Benchmark for double perovskite Sr2CrWO6

### Lattice constant a
| source | value | notes |
|---|---|---|
| PBEsol | 7.784 Å | calculated |
| measured | 7.82 Å | polycrystal, X-ray Rietveld refinement |
| measured | 7.818 Å | X-ray powder diffraction |
| measured | 7.832 Å | double perovskite |